Simulation summary

LaNiCuAl2 [#129] by r²SCAN => small-sphere absorption in water over the 400–700 nm range 22 μm²/μm³, small-sphere absorption in water over the 700–1350 nm range 5.5 μm²/μm³
La5PtZn4 [#123] by r²SCAN => average QTAIM charge of La 1.21 e, average QTAIM charge of Pt -1.72 e, average QTAIM charge of Zn -1.09 e
Zr6AlSn [#123] by r²SCAN => shortest Zr–Al bond length 3.08 Å, nearest-neighbour Zr–Zr distance 3.08 Å, shortest Zr–Sn bond length 3.09 Å
Ru2HfGa [#225] by r²SCAN => interband ε2 at 3 eV 11, interband ε2 at 5 eV 16
ScMgIn2 [#123] by r²SCAN => shortest Mg–In bond length 3.12 Å, shortest Sc–In bond length 3.12 Å
U2Ti [#191] by r²SCAN => G-modulus 138 GPa, elastic modulus 311 GPa, negative ratio of transverse to axial strain 0.12, crystal density 16 g/cc, B 137 GPa, universal elastic anisotropy index 0.06 [observed: density 15.22 g/cm³]
Ba2CuAgAu6 [#12] by r²SCAN => Ba 5p orbital occupancy per atom 6.0, occupied Ba 5p band center relative to the Fermi level -14.12 eV, Cu 3d orbital occupancy per atom 9.8, occupied Cu 3d band center relative to the Fermi level -2.70 eV, Ag 4d orbital occupancy per atom 9.9, occupied Ag 4d band center relative to the Fermi level -4.91 eV
C24H12B2N4S4 [#2] by r2SCAN+rVV10 shifted to the HSE06 gap => absorption threshold for vertical transitions at α = 10 μm⁻¹ 1.59 eV
La2Cu3Al [#194] by r²SCAN => La 5d orbital occupancy per atom 2.5, occupied La 5d band center relative to the Fermi level -2.08 eV, La 4f orbital occupancy per atom 0.2, occupied La 4f band center relative to the Fermi level -1.53 eV, Cu 3d orbital occupancy per atom 9.7, occupied Cu 3d band center relative to the Fermi level -3.09 eV
Sr3Rh7Sn2 [R-3m] by r²SCAN => average QTAIM charge of Sr 1.32 e, average QTAIM charge of Rh -0.71 e, average QTAIM charge of Sn 0.50 e
FrTaB2O6 [Pmn21] by HSE => calculated band gap 5.0 eV
Ta4CoZn [P4/mcc] by r²SCAN => average interband ε₂ between 800 and 2500 nm 39
V4MoMn5 [P4/mmm] by r²SCAN => wavelength of the reflectance dip 520 nm, reflectivity at the bottom of the spectral dip 46 %
La5AgPb3 [#193] by r²SCAN (remark: metallic, and in good metals electrons carry most of the heat) => B/G 1.92, longitudinal sound velocity 3.25 km/s, shear sound velocity 1.80 km/s, average speed of sound 2.01 km/s, ΘD 187 K, minimum lattice thermal conductivity κ_min 0.37 W/m-K [observed: Debye temperature 158.3 K (single crystal, calorimetric, T^3 term of the specific heat)]
Ti3CuAl2N [#227] by r²SCAN => Ti 3d contribution to N(EF) in states per eV per Ti atom 1.20, Cu 3d contribution to N(EF) in states per eV per Cu atom 0.16, Al 3p contribution to N(EF) in states per eV per Al atom 0.19, N 2p contribution to N(EF) in states per eV per N atom 0.066
Hf4AlGeC2 [#187] by r²SCAN => average QTAIM charge of Hf 1.64 e, average QTAIM charge of Al -0.91 e, average QTAIM charge of Ge -1.15 e, average QTAIM charge of C -2.24 e